Simulation summary

| crystal | space group | system | method | remark | result | experiment |
|---|---|---|---|---|---|---|
| beta-SbO2 | - | - | DFT-PBEsol | - | volume per atom 12.7 Å^3/atom | volume = 12.66 Å³/atom (diffraction) |
| tetragonal Hf3CN2 | I4/mmm, #139 | neutral O interstitial, 30-atom cell | DFT-r2SCAN | - | max. displacement of host atoms 0.287 Å | - |
| chalcopyrite ZnSiP2 | - | - | DFT-PBE | - | low-frequency dielectric constant 12.4 | static permittivity = 11.2 |
| tetragonal CoF2 | P42/mnm, #136 | (001) surface plane, 4.8 Å film | DFT-PBEsol | - | surface energy 0.82 J m⁻² | - |
| CuPt-ordered InGaSb2 | R3m, #160 | (11-20) surface plane, 8.9 Å film | MS2 | - | electron affinity 3.95 eV | - |
| HfTe3 | - | neutral vacant Hf site in a sheet, 32-atom cell, Hf-rich | DFT-PBEsol | doubtful | formation enthalpy 4.12 eV | - |
| rhombohedral InGaPAs | R3m, #160 | (11-20) surface plane, 6.2 Å film | PBEsol+D3(BJ) | - | ionisation energy 5.09 eV | - |
| hexagonal NbMnGe | P-62m, #189 | (10-10) surface plane, 5.5 Å film | DFT (LDA) | - | surface energy 2.86 J m⁻² | - |
| orthorhombic TiOCl | Pmmn, #59 | - | DFT (LDA) | doubtful: it includes the strain energy of another functional's geometry | heat of formation -2.66 eV/atom | formation enthalpy = -761.5 kJ/mol, or -2.631 eV/atom (FeOCl type, 298 K) |
| PtNiSi | P3m1 | (11-20) surface, 3.9 Å film | r2SCAN+rVV10 | - | work function φ 5.09 eV | - |
| NiSi | - | (001) film, about 14 Å thick, with Co for the outermost Ni | DFT-PBEsol | - | mean density of states in a window of roughly ±0.2 eV centred on EF 0.304 states/eV per atom | - |
| MgPbI4 | P-3m1 | neutral Mg vacancy, 24-atom cell, from the pure elements | MACE-MPA-0 (machine-learned potential) | doubtful: it includes the strain energy of another functional's geometry | formation enthalpy 4.46 eV | - |
| rhombohedral KInS2 | R-3m, #166 | (11-20) surface plane, 7.9 Å film | DFT-PBEsol | - | electron affinity 2.76 eV | - |
| hcp Pb | P63/mmc, #194 | (0001) surface plane, 8.7 Å film | DFT-r2SCAN | - | calculated electronic band gap 0.00 eV | bulk Pb (Fm-3m): band gap = 0 eV (a metal, no gap) |
| wurtzite CdSe | P63mc | (10-10) surface, 7.6 Å film | DFT (LDA) | doubtful: it includes the strain energy of another functional's geometry | surface energy 0.44 J m⁻² | - |
| diamond cubic Si | - | (110) surface plane, 11.6 Å film, hydrogen-capped | DFT-PBE | - | surface formation energy with respect to the bulk and H2 molecules 0.143 J m⁻² | - |
| Ni3C | R-3c | (10-10) surface, 5.2 Å film | DFT-PBEsol | - | nearest-neighbor distance averaged over all atoms 1.798 Å; film thickness (nucleus to nucleus) 3.848 Å; closest atom–atom distance 1.760 Å | - |
| FeSi-type CoSi | - | neutral B interstitial, 32-atom cell | DFT-r2SCAN | - | max. displacement of host atoms 0.305 Å | - |
| CaAl2Ge2 | P-3m1 | (11-20) surface, 4.2 Å film | PBEsol+D3(BJ) | doubtful: it includes the strain energy of another functional's geometry | surface energy 1.15 J m⁻² | - |
| hexagonal MnBi | P63/mmc, #194 | (11-20) surface plane, 6.2 Å film | DFT (LDA) | - | max. atomic spin moment ms 3.543 Bohr magnetons | - |
| Nb2O5 | Pmmn | - | DFT-r2SCAN | - | volume per atom 14.0 Å^3/atom | Nb2O5 (C2/c): volume = 11.91 Å³/atom (diffraction) |
| CuPt-ordered In2AsSb | R3m | (11-20) surface, 4.5 Å film | DFT-PBEsol | - | calculated electronic band gap 1.26 eV | InAs0.50Sb0.50 (alloy, zinc blende, F-43m): band gap = 0.11 eV (film, 5 K, magneto-infrared transmission) |
| MoP | - | slab cut parallel to the (10-10) plane, about 14 Å thick, with As for the outermost P | DFT-PBE | - | nearest-neighbor distance averaged over all atoms 2.420 Å; thickness t measured between outermost atomic centres 13.53 Å; substituent–host NN distance in the slab 2.639 Å | - |
| monoclinic ZrO2 | - | (010) surface plane, 7.9 Å film | HSE06@PBE | - | electron affinity 1.33 eV | ZrO2 (phase not stated): electron affinity = 2.07 eV |
| trigonal InGaSeTe | P3m1, #156 | - | PBE+D3(BJ) | - | compression modulus 26 GPa | - |
| rhombohedral PbMgSe2 | R-3m, #166 | (11-20) surface plane, 6.1 Å film | DFT-PBEsol | - | ionisation energy 4.35 eV | - |
| monoclinic HfZrSe4 | P2/c, #13 | free-standing 2D crystal, 1 layer | r2SCAN+D3(BJ) | - | cleavage energy 0.34 J m⁻² | - |
| NiAl3 | R-3m | - | vdW-DF-cx | doubtful: it includes the strain energy of another functional's geometry | heat of formation -0.22 eV/atom | NiAl3 (orthorhombic, Pnma): formation enthalpy = -150.6 kJ/mol (298 K) |
| trigonal WSiC2 | P3m1, #156 | (11-20) surface plane, 6.2 Å film | r2SCAN+rVV10 | - | mean density of states in a window of roughly ±0.2 eV centred on EF 0.254 states/eV per atom | - |
| 3R-MoSe2 | R3m | sheet, 4 layers | r2SCAN+D3(BJ) | doubtful | ionisation energy 5.08 eV | - |
| cubic Li4Zn4AsP3 | P-43m, #215 | - | DFT-PBE | - | hole eff. mass (directional harmonic avg.) 0.195 m0; G_VRH 48.12 GPa; Hill-averaged Young's modulus 114.4 GPa; maximum zone-centre vibrational frequency of the computational cell 388.8 1/cm; energy of mixing ΔE_mix (reference states: LiZnAs and LiZnP, both in space group F-43m) 3.949 meV/atom; νH 0.189 | - |
| trigonal Hf2MoWFe8 | P3m1, #156 | - | optB88-vdW | doubtful: it includes the strain energy of another functional's geometry | heat of formation -0.15 eV/atom | - |